Computed values

With r2SCAN meta-GGA, we obtain for CuAlSTe (I212121) an arithmetic mean of the Voigt and Reuss shear moduli of 30.50 GPa, an isotropic Young's modulus in the Voigt–Reuss–Hill (VRH) scheme of 79.50 GPa, a Poisson's ratio νH in the Hill approximation of 0.303, a polycrystalline longitudinal sound velocity of 4.848 km s⁻¹ and a S-wave velocity of the polycrystalline material of 2.576 km s⁻¹.

Calculations on As4Se3 (tetraarsenic triselenide) (R-3m) with r²SCAN+D3(BJ) (remark: without LO-TO splitting) yield a highest phonon wavenumber at q = 0 (without LO–TO splitting) of 287 cm-1.

Calculations on BiScS3 (P21/m) (on the lattice of BiInS3) with r2SCAN meta-GGA yield a mean nearest-neighbour distance of 2.632 angstrom and a mean Sc-site bond distance (CN = 6) of 2.624 angstrom.

Calculations on spinel zinc gallate (Fd-3m) with BEEF-vdW yield a volume per atom of 10.9 Å³/atom.

Calculations on Mg3HgTe4 (P-43m) (at 4 GPa) with DFT (PBEsol) yield a κl,avg (300 K) of 0.534 W m-1 K-1 and an average lattice thermal conductivity of the isotopically pure crystal at room temperature of 0.534 W m-1 K-1.

Calculations on Hf3Te2SeH3I3 (Cm) with HSEsol (remark: doubtful: it includes the strain energy of another functional's geometry) yield a mixing energy relative to HfTeHI and HfSeHI in the R3m structure of 0.895 meV atom⁻¹.

With DFT (PBEsol), we obtain for Bi2GeO5 (Cmc21) (ε_biax = +3% in the (001) plane) an energy difference ΔE with respect to the unstrained lattice of 13.83 meV atom⁻¹ and a mean in-plane stress σ∥ (positive = tensile) of 4.799 GPa.

Calculations on ZnGaAsS (R3m) (with the lattice vectors of CdGaAsS) with HSE06 hybrid DFT yield a calculated energy band gap of 1.19 eV.

With r2SCAN meta-GGA, we obtain for LiLa2AuO2Te2 (P-4m2) (ε_biax = +1.5% in the (001) plane) a calculated minimum vertical band gap of 1.688 eV.

With DFT (PBEsol), we obtain for Ba2VO4 (I4/mmm) (+3% biaxial strain in the (100) plane, other dimensions held) (remark: without LO-TO splitting) a highest phonon wavenumber at q = 0 (without LO–TO splitting) of 482 cm-1.

Calculations on Y3LuNi4Sb4 (P-43m) with PET-OMat-S (machine-learned potential) yield a formation energy from the elements of -0.90 eV atom⁻¹.

Calculations on Nb6VZn (I4/mmm) with DFT (PBEsol) yield a bulk elastic modulus of 175 GPa.

With Stillinger-Weber (force field), we obtain for Cd3Zn2S4Te (R3m) a bulk elastic modulus of 76 GPa.

With HSE06 hybrid DFT, we obtain for Ca2Ge4AsP3 (Pm) (remark: doubtful: it includes the strain energy of another functional's geometry) a formation energy from the elements of -0.43 eV atom⁻¹.

Calculations on InGa2P3 (C222) with r2SCAN meta-GGA yield a lowest q = 0 optical phonon frequency ν_opt (minus sign if imaginary) of 77.87 cm-1, a κl,avg (300 K) of 43.91 W m-1 K-1 and an average lattice thermal conductivity of the isotopically pure crystal at room temperature of 45.31 W m-1 K-1.

Calculations on LaFe2Al (R-3m) with r2SCAN meta-GGA yield a volume per atom of 19.8 Å³/atom.

With optPBE-vdW, we obtain for InSnO3 (P-31m) a lowest q = 0 optical phonon frequency ν_opt (minus sign if imaginary) of 90.93 cm-1.

With MACE-MPA-0 (machine-learned potential), we obtain for Ga4AlP4As (Imm2) (-0.8% biaxial strain in the (010) plane) a volume per atom of 21.2 Å³/atom.

With PBEsol+DMFT, we obtain for NiGaSn (F-43m) a maximum long-time d-shell magnetic moment in the paramagnetic phase of 0.023 μ_B, an instantaneous d-shell moment (maximum over sites) of 0.953 μ_B and a quasi-particle mass in units of the bare band mass of 1.084.

Calculations on Rb2GaScO4 (P2/m) with r²SCAN+D3(BJ) yield a lowest q = 0 optical phonon frequency ν_opt (minus sign if imaginary) of 83.45 cm-1, a mean clamped-ion dielectric constant of 3.776 and a direction-averaged n(0) of 1.943.

With r2SCAN meta-GGA, we obtain for HfZr5Rh4Cu2 (I4mm) (ε_biax = +3% in the (110) plane) (remark: without LO-TO splitting) a highest phonon wavenumber at q = 0 (without LO–TO splitting) of 220 cm-1.

Calculations on Cd3ZnSe4 (R3m) (at 3 GPa) with DFT (PBEsol) yield a lowest q = 0 optical phonon frequency ν_opt (minus sign if imaginary) of 22.76 cm-1.

Calculations on cubic indium phosphide (F-43m) (-2.25% biaxial strain in (110), no Poisson relaxation) with DFT (PBEsol) yield an energy difference ΔE with respect to the unstrained lattice of 13.45 meV atom⁻¹ and a mean in-plane stress σ∥ (positive = tensile) of -3.922 GPa.

Calculations on ZnSe (zinc selenide) (P63/mmc) with DFT (PBEsol) yield a bulk elastic modulus of 83 GPa. Experimentally, ZnSe (zincblende, F-43m) has a bulk modulus of 62 GPa (ultrasonic).

Calculations on Mg2Y2ZnAu3 (I4mm) with DFT (PBEsol) yield a volume per atom of 19.9 Å³/atom.

Calculations on CaZnGa2Al (I-4m2) (ε_biax = +3% in the (001) plane) with r2SCAN meta-GGA (remark: doubtful) yield an energy difference ΔE with respect to the unstrained lattice of 14.40 meV atom⁻¹.

Calculations on Sr2Ru4Si3Ge (Amm2) (at 5 GPa) with r2SCAN meta-GGA (remark: without LO-TO splitting) yield a highest phonon wavenumber at q = 0 (without LO–TO splitting) of 425 cm-1.

Calculations on hcp iridium with vdW-DF3-opt1 yield a volume per atom of 14.3 Å³/atom. In experiments on Ir (Fm-3m), the volume is 14.15 Å³/atom (diffraction).

With r2SCAN meta-GGA, we obtain for Ca3NiAl3Si2 (P-62m) (remark: doubtful) a N(E) within ~0.2 eV of EF of 0.440 states/eV per atom.

With B3LYP, we obtain for Bi4Al3GaO12 (P-1) (with the lattice vectors of Y4Al3GaO12) a calculated energy band gap of 4.27 eV.

Calculations on ScZrGe4 (F-43m) with DFT-LDA yield a volume per atom of 17.7 Å³/atom.

Calculations on Mo2Si3C5 (R3m) with r2SCAN meta-GGA yield a N(E) within ~0.2 eV of EF of 0.305 states/eV per atom.